Simulation summary

## KHI₂ (I4/mcm), +3% (001) biaxial strain, out-of-plane dimension fixed
HSE06 results
remark: without LO-TO splitting
highest zone-center phonon: 666 cm⁻¹

## WRh (Pmma)
PET-OMAD-S (machine-learned potential) results
remark: without LO-TO splitting
highest zone-center phonon: 209 cm⁻¹

## sodalite-type Sr₄Al₆O₁₂Te
HSE06 results
remark: without LO-TO splitting
highest zone-center phonon: 947 cm⁻¹

## BaSrF2 (R-3m), +3% biaxial strain in the (0001) plane
BLYP results
remark: without LO-TO splitting
highest zone-center phonon: 271 cm⁻¹

## NbW₃ (Immm), P = 8 GPa
PET-OMAD-S (machine-learned potential) results
remark: without LO-TO splitting
highest zone-center phonon: 264 cm⁻¹

## MgHg₂Pb₂S₅ (Imm2)
HSE06 results
remark: without LO-TO splitting
highest zone-center phonon: 333 cm⁻¹

## rock-salt ZrC (Fm3̄m)
rev-vdW-DF2 results
remark: without LO-TO splitting
highest zone-center phonon: 430 cm⁻¹
measured: zone-centre TO phonon = 13 THz (zone-centre optical mode, TO and LO not distinguished)

## W2V2Ge3Si5 (P4mm)
PBEsol results
remark: without LO-TO splitting
highest zone-center phonon: 403 cm⁻¹

## RuNiMgGa (F4̄3m), at the lattice parameters of RuNiZnGa
r2SCAN results
remark: without LO-TO splitting
highest zone-center phonon: 363 cm⁻¹

## YRu₂P₂ (I4/mmm)
HSEsol results
remark: without LO-TO splitting
highest zone-center phonon: 448 cm⁻¹

## cubic BAs (F-43m), +3% uniaxial strain along [001]
HISS results
remark: without LO-TO splitting
highest zone-center phonon: 729 cm⁻¹
measured: unstrained BAs (zinc blende, F-43m): highest zone-centre phonon = 698 cm⁻¹ (single crystal, 294 K, Raman spectroscopy)

## PdNiBr₆ (R3̄)
PBEsol results
remark: not the ground state; doubtful; without LO-TO splitting
highest zone-center phonon: 220 cm⁻¹

## Ag₂CdGeS₄ (I4̄2m), ε_[100] = +2%, uniaxial
HSE06 results
remark: without LO-TO splitting
highest zone-center phonon: 378 cm⁻¹

## AlB2-type HfB2 (P6/mmm)
PET-OMAD-S (machine-learned potential) results
remark: without LO-TO splitting
highest zone-center phonon: 762 cm⁻¹

## CaN₆ (Fddd)
r2SCAN results
remark: without LO-TO splitting
highest zone-center phonon: 2190 cm⁻¹

## Cd₆HfO₈ (Fm3̄m)
HSE06 results
remark: without LO-TO splitting
highest zone-center phonon: 610 cm⁻¹

## Mg₄PdIn (I422)
r2SCAN results
remark: without LO-TO splitting
highest zone-center phonon: 270 cm⁻¹

## B2 NiMn (Pm-3m), +1.6% uniaxial strain along [110], other dimensions held
r2SCAN results
remark: without LO-TO splitting
highest zone-center phonon: 262 cm⁻¹

## CaGaAlS₄ (P4/nbm)
PET-OMAD-S (machine-learned potential) results
remark: without LO-TO splitting
highest zone-center phonon: 480 cm⁻¹

## InBiTe₂ (R3̄m)
rev-vdW-DF2 results
remark: without LO-TO splitting
highest zone-center phonon: 105 cm⁻¹

## B3 MgSe, (111) plane strained biaxially by +1.5%
HSE06 results
remark: without LO-TO splitting
highest zone-center phonon: 266 cm⁻¹

## ZrV2N3 (P4/nmm)
PET-OMat-S (machine-learned potential) results
remark: without LO-TO splitting
highest zone-center phonon: 626 cm⁻¹

## orthorhombic LaTaO₄, (100) plane strained biaxially by +1.5%
PET-MAD-S 1.6 (machine-learned potential) results
remark: without LO-TO splitting
highest zone-center phonon: 791 cm⁻¹
measured: unstrained LaTaO4 (P21/c): highest zone-centre phonon = 832 cm⁻¹ (polycrystal, 97.5% dense, infrared reflectivity fit)

## SnPtS₂Te₂ (P2/m)
HSE06+D3(BJ) results
remark: without LO-TO splitting
highest zone-center phonon: 327 cm⁻¹